Calculated properties

According to DFT (PBE), rock-salt CsCl (space group Fm-3m) has a cell volume per atom of 44 Å³/atom. Measurements on it find a volume of 43.24 Å³/atom (diffraction). At the rev-vdW-DF2 level, MoWSe4 (space group P-6m2) shows a cell volume per atom of 21 Å³/atom. At the PET-OMat-S (machine-learned potential) level, HfGeSi4C6 (space group P3m1) (periodic 1/1 multilayer) shows a cell volume per atom of 12 Å³/atom. At the PET-OMat-S+D3(BJ) (machine-learned potential) level, Ga4AsPSb2 (space group P-4m2) (periodic 2/2 multilayer) shows a cell volume per atom of 25 Å³/atom. At the DFT (PBEsol) level, Ga2AlInO6 (space group Cm) (1 + 1 superlattice) shows a cell volume per atom of 11 Å³/atom. At the DFT (PBE) level, Pd4LaSrGe4 (space group Pmmn) (periodic 2/2 multilayer) shows a cell volume per atom of 20 Å³/atom. At the DFT-LDA level, Al2VScSb2 (space group F222) shows a cell volume per atom of 18 Å³/atom. According to PET-OMAD-S (machine-learned potential), InGaAl4P2As4 (space group Pmm2) (1 + 1 superlattice) has a cell volume per atom of 23 Å³/atom. At the r2SCAN meta-GGA level, HfTiNb2C2N2 (space group P3m1) (1 + 1 superlattice) shows a cell volume per atom of 11 Å³/atom. At the PET-OMat-S (machine-learned potential) level, CrNbTiN3 (space group P-3m1) shows a cell volume per atom of 10 Å³/atom. At the DFT (PBEsol) level, SrBaF4 (space group P4/mmm) (periodic 1/1 multilayer) shows a cell volume per atom of 18 Å³/atom. At the EAM (force field) level, Au2PtPd (space group P-6m2) (periodic 3/3 multilayer) shows a cell volume per atom of 16 Å³/atom. At the DFT (PBEsol) level, hexagonal TaB2 shows a cell volume per atom of 9 Å³/atom. In experiments on it, the volume is 8.90 Å³/atom (diffraction). According to DFT (PBEsol), Ba2F2IBr (space group P21/m) (periodic 2/2 multilayer) has a cell volume per atom of 26 Å³/atom. According to PET-OMat-S (machine-learned potential), CoNiGeSi (space group Pm) has a cell volume per atom of 13 Å³/atom. According to MACE-MPA-0 (machine-learned potential), NbRbO3 (space group P4mm) has a cell volume per atom of 18 Å³/atom. Measurements on NbRbO3 (P-1) find a volume of 17.27 Å³/atom (diffraction). According to DFT (PBE), NiSi2 (space group Fm-3m) has a cell volume per atom of 14 Å³/atom. Measurements on NiSi2 (Fm-3m) find a volume of 13.17 Å³/atom (diffraction). According to DFT (PBEsol), MoSiC2 (space group P63mc) has a cell volume per atom of 11 Å³/atom. At the DFT (PBEsol) level, InAlTi4N2 (space group P-6m2) (periodic 1/1 multilayer) shows a cell volume per atom of 13 Å³/atom. According to MACE-MPA-0 (machine-learned potential), GaAlN2 (space group Pmn21) (periodic 2/2 multilayer) has a cell volume per atom of 11 Å³/atom. At the PET-OMat-S (machine-learned potential) level, Ni2PtPdCo (space group Pm) (periodic 1/1 multilayer) shows a cell volume per atom of 13 Å³/atom. According to SevenNet-l3i5 (machine-learned potential), Mg2TeSe (space group P4/mmm) (periodic 1/1 multilayer) has a cell volume per atom of 24 Å³/atom. At the PET-OMat-S (machine-learned potential) level, GaAlIn2N4 (space group Pm) (periodic 1/1 multilayer) shows a cell volume per atom of 13 Å³/atom. At the PET-MAD-S 1.6 (machine-learned potential) level, In2PSb (space group P-4m2) shows a cell volume per atom of 30 Å³/atom.